At the HSE06+D3 level, tetragonal LiBa$_{4}$Ga$_{5}$Se$_{12}$ (P$\bar{4}$2$_{1}$c, #114) shows a calculated smallest direct gap of 3.04 eV.

According to r2SCAN meta-GGA, orthorhombic zirconium triiodide (ZrI$_{3}$) (Pmmn, #59) has an energy of cohesion of 3.49 eV per atom.

According to BLYP, orthorhombic cobalt niobate (CoNb$_{2}$O$_{6}$) (Pbcn, #60) has a local spin moment on Co of 2.47 μ_B.

According to r2SCAN+D3, D019 Sc$_{3}$In has a formation energy of -0.40 eV per atom.

According to PBE+D3, tetragonal BaMn$_{2}$P$_{2}$ (I4/mmm, #139) has a net spin moment of 0.57 μB/atom.

According to HSE06 with spin-orbit coupling, rock salt barium sulfide (r2SCAN+rVV10 optimized structure) has a calculated smallest direct gap of 3.16 eV. As measured, it has a smallest direct gap of 3.94 eV (NaCl structure, 2 K, at X).

At the r2SCANh level, montebrasite (LiAl(PO$_{4}$)(OH)) shows a calculated VBM–CBM gap of 7.77 eV.

At the r2SCAN+D4 level, tetragonal beryllium sulfate (BeSO$_{4}$) (I$\bar{4}$, #82) shows a V/N of 11.3 Å³ per atom. In the lab, it shows a volume of 11.59 Å³/atom (diffraction).

According to MS2, ThMn12-type titanium beryllide has a net spin moment of 0.00 μB/atom.

According to r2SCAN+rVV10, rock-salt EuSe (Fm-3m) has a formation energy of -2.35 eV per atom. As measured, EuSe (Fm-3m) has a formation enthalpy of -392.4 kJ/mol (rock-salt, 298 K).

According to RPBE, orthorhombic dicalcium cuprate (Ca$_{2}$CuO$_{3}$) (Immm, #71) has a unit-cell edge length a of 3.343 Å, a unit-cell edge length b of 3.874 Å and a lattice parameter c of 12.313 Å. When Ca2CuO3 (Immm) is measured, a = 3.259, b = 3.779, c = 12.239 Å (diffraction, on the paper's own axes).

According to PBE+D3, spinel cobalt chromite (remark: D3 may have made this false; of the electrons alone, at long wavelengths) has a refr. index of 3.36 and a birefringence magnitude of 0.000.

According to vdW-DF-cx, CaSnO3 (Pnma) has a single-crystal elastic constant C33 of 243 GPa, a single-crystal elastic constant C44 of 71.9 GPa and a single-crystal elastic constant C66 of 91.6 GPa.

At the DFT (PBEsol) level, rock salt lanthanum antimonide (Fm$\bar{3}$m, #225) shows a unit-cell edge length a of 6.452 Å. Measurements on it find a = 6.501 Å.

According to SCAN, tetragonal Sr$_{2}$CdGe$_{2}$OS$_{6}$ (P$\bar{4}$2$_{1}$m, #113) has a unit-cell edge length a of 9.626 Å and a lattice parameter c of 6.215 Å. As measured, Sr2CdGe2OS6 (P-421m) has a = 9.573 Å (tetragonal).

According to r2SCAN meta-GGA, tetragonal uranium disilicide has an energy of cohesion of 5.38 eV per atom.

At the HSE06+D3 level, Nowotny–Juza lithium zinc phosphide shows a formation energy of -0.68 eV per atom.

At the HSE06, corrected for spin-orbit coupling level, hexagonal Hg$_{3}$AsS$_{4}$Br (P6$_{3}$mc, #186) shows a formation energy of -0.30 eV per atom.

At the r2SCAN meta-GGA level, cubic GaV$_{4}$Se$_{8}$ shows an energy of cohesion of 4.13 eV per atom.

At the r2SCAN+D4 level, chalcopyrite silver aluminum sulfide shows a calculated smallest direct gap of 2.56 eV. As measured, it has a band gap of 3.19 eV (the energy of the direct band-edge exciton, at 300 K, by thermoreflectance spectroscopy, on a single crystal).

At the vdW-DF2 level, 3C-silicon carbide (F$\bar{4}$3m, #216) shows a polycrystalline shear modulus G of 189 GPa, a tensile modulus (isotropic) of 427 GPa, an isotropic Poisson's ratio of 0.129, a single-crystal elastic constant C11 of 375 GPa, a single-crystal elastic constant C12 of 100 GPa and a single-crystal elastic constant C13 of 100 GPa. As measured, SiC (F-43m) has a shear modulus of 192 GPa (zinc blende (3C, beta), quoted earlier experiment), a Young's modulus of 460 GPa (β, single crystal, nanoindentation), a Poisson's ratio of 0.14 (3C (β)), a C11 of 395 GPa and a C12 of 142 GPa (β, single crystal, 298 K).

According to HSEsol, eta-TiNi$_{3}$ (P6$_{3}$/mmc, #194) has a formation energy of -0.47 eV per atom. Experimentally, TiNi3 (P63/mmc) has a formation enthalpy of -169 kJ/mol (by direct synthesis calorimetry).

According to BLYP, orthorhombic HgCdSBr (Cmmm, #65) has a V/N of 82.9 Å³ per atom.

At the r2SCAN+rVV10 level, orthorhombic BaLa$_{2}$In$_{2}$S$_{7}$ (Pbam, #55) shows a formation energy of -1.85 eV per atom.